Formula	Symmetry	Functional	Result	observed
orthorhombic AlGaSc₂	Amm2	SG4	DOS within ~0.4 eV of EF 0.925 states/eV per atom	-
Ag3PS4	Pmn21	evGW0@r2SCAN	calculated direct band gap 2.217 eV	band gap = 2.43 eV (powder, diffuse reflectance)